- MgMoO4 in P-421m: DFT-r2SCAN energy of formation -2.42 eV per atom [measured: MgMoO4 (C2/m): formation enthalpy = -2.419 eV/atom (298 K, Kubaschewski's thermochemical tables)]
- As1 Au1 Ba1 in Cmcm: r²SCAN+rVV10 energy of formation -0.99 eV per atom
- Ca3Ru(CN)4 in R3m: r²SCAN+rVV10 energy of formation -0.58 eV per atom
- Ag1 As1 O5 Ti1 in Pna2₁: DFT-r2SCAN energy of formation -1.87 eV per atom
- Ga2 Nb5 Sc1 Si2 in Amm2: DFT-r2SCAN energy of formation -0.61 eV per atom
- demicheleite-(Br) (BiSBr) in Pnma: vdW-DF-cx energy of formation -0.59 eV per atom [measured: formation enthalpy = -0.581 eV per atom (give or take 0.02, at 298 K, from decomposition pressures)]
- Cu2 Rb2 Se4 Ti1 in C222: r²SCAN+rVV10 energy of formation -1.12 eV per atom
- Li2 Pb1 S2 in P-3m1: r²SCAN+rVV10 energy of formation -1.14 eV per atom
- LuMgZn3 in I-4m2: DFT-PBE energy of formation -0.21 eV per atom
- B2 Fe2 Lu1 in I4/mmm: DFT-r2SCAN energy of formation -0.42 eV per atom
- Ag1 Au1 Ra1 in I4₁md: DFT-r2SCAN energy of formation -0.51 eV per atom
- beta-zinc oxalate: r²SCAN+D4 energy of formation -1.36 eV per atom [measured: formation enthalpy = -984.7 kJ/mol (powder)]
- Ge1 H1 K1 Si1 in P2₁/m: DFT-r2SCAN energy of formation -0.16 eV per atom
- Al3 Ba4 Bi1 K1 Zn2 in P-6m2: DFT-PBEsol energy of formation -0.36 eV per atom
- Ac2 Ge3 O9 in I23: DFT-r2SCAN energy of formation -2.53 eV per atom
- F2 H3 N1 Sn1 in Cm: HSE06+D3 energy of formation -1.23 eV per atom
- KYbIn5 in P4/mmm: DFT-r2SCAN energy of formation -0.25 eV per atom
- Br6 Cs1 I1 Zr1 in P-1: r²SCAN+rVV10 energy of formation -1.36 eV per atom
- Al1 H1 Sc3 in Pm-3m: DFT-r2SCAN energy of formation -0.39 eV per atom
- Hg₂MoO₄ (mercurous molybdate) in Cmcm: DFT-r2SCAN energy of formation -1.37 eV per atom
- Ga2 K1 in Imma: DFT-PBE energy of formation -0.10 eV per atom
- TlWO3 in Pm-3m: DFT-r2SCAN energy of formation -1.76 eV per atom
- Hg4 K1 in I4/mmm: DFT-r2SCAN energy of formation -0.20 eV per atom [measured: Hg4 K1 (phase not stated): formation enthalpy = -21.5 kcal/mol (298 K)]
- Sc2AlO3(BO3) in C2/m: DFT-PBEsol energy of formation -3.19 eV per atom